La<sub>3</sub>Ru<sub>2</sub>Pb<sub>3</sub> (#12) by WC → near-Fermi-level density of states (DOS, window half-width ≈ 0.2 eV) 0.619 states/eV per atom
RbTaP<sub>2</sub>O<sub>8</sub> (#12) by DFT-PBEsol → formation energy -2.6 eV atom⁻¹
PbO (#225), on the lattice of BaO by DFT-PBEsol → bulk modulus K 37 GPa; vs experiment: unstrained PbO (massicot, Pbcm): bulk modulus = 22.7 GPa (single crystal, isothermal, single-crystal XRD compression)
PdO2F2 (P-1), +2.4% biaxial strain in the (100) plane by rev-vdW-DF2 → atomic volume 13 Å3/atom
TiSe<sub>2</sub> (#205) by PBEsol+DMFT → maximum long-time d-shell magnetic moment in the paramagnetic phase 0.199 μB, largest instantaneous d-shell magnetic moment 1.488 μB, quasiparticle mass enhancement 1/Z 1.242
CaCdPH (#186), -2% biaxial strain in the (0001) plane by DFT (r2SCAN) → hole effective mass m<sub>h</sub>* harmonically averaged over directions 0.523 m_e, energy relative to the unstrained structure 6.122 meV/atom, average in-plane stress (σ<sub>xx</sub> + σ<sub>yy</sub>)/2 (tensile > 0) -2.538 GPa
2H-CdI<sub>2</sub> by DFT (LDA) → atomic volume 33 Å3/atom; vs experiment: CdI2 (P3m1): volume = 35.47 Å³/atom (diffraction)
CuInNiSn<sub>2</sub> (#156) by DFT (r2SCAN) → atomic volume 19 Å3/atom